Simulation summary

MoW3S8 (Imm2, No. 44) was studied in HSEsol (remark: doubtful: the step to a band edge, which was taken from another method's bands, may not hold here), where its computed largest E_g near the Fermi energy equals 1.319 eV and its computed energy gap between occupied and unoccupied states equals 1.319 eV. As measured, Mo0.25W0.75S2 (alloy, P63/mmc) has an optical gap of 1.9 eV (1 layer, reflectance contrast at room temperature).

Within PET-OMAD-S (machine-learned potential), Sn2GeSi (R3m, No. 160) is found to have a lowest zone-centre optic mode frequency (negative when imaginary) of 42.79 cm⁻¹.

Within DFT-PBE, P substituting for Sn (P_Sn) (site 2 of 2) in Ge2Sn (P3m1, No. 156) (site fraction 1/8) is found to have a cell parameter a of 4.268 Å, a c lattice constant of 10.43 Å, an average nearest-neighbor distance at the 4-coordinate dopant site of 2.484 Å and a volume change per atom of -1.834 %.

rhombohedral Sb2Se3 (R-3m) was studied in PBE+D3 (remark: doubtful: it includes the strain energy of another functional's geometry), where its E_f equals -0.28 eV/atom. Experiment gives Sb2Se3 (Pnma) a formation enthalpy of -127.7 kJ/mol, or -0.2647 eV/atom (298 K).

The (1 1 1) surface of fcc aluminum (7.0 Å thin film) was studied in MS2 (remark: doubtful), where its electronic density of states near the Fermi level (within about 0.2 eV) equals 0.323 states/eV per atom.

Within MS2, HgTl2C2 (P-3m1) is found to have an electronic density of states near the Fermi level (within about 0.4 eV) of 0.506 states/eV per atom.

A neutral S-on-Zn antisite in zinc-blende ZnS (F-43m) (32-atom cell, Zn-rich) was studied in PET-MAD-S 1.6 (machine-learned potential), where its formation enthalpy equals 6.72 eV.

The (1 1 0) surface of Zr2PtCu (P4/mmm, No. 123) (4.7 Å thin film) was studied in DFT-PBEsol, where its surface energy per unit area equals 1.76 J/m².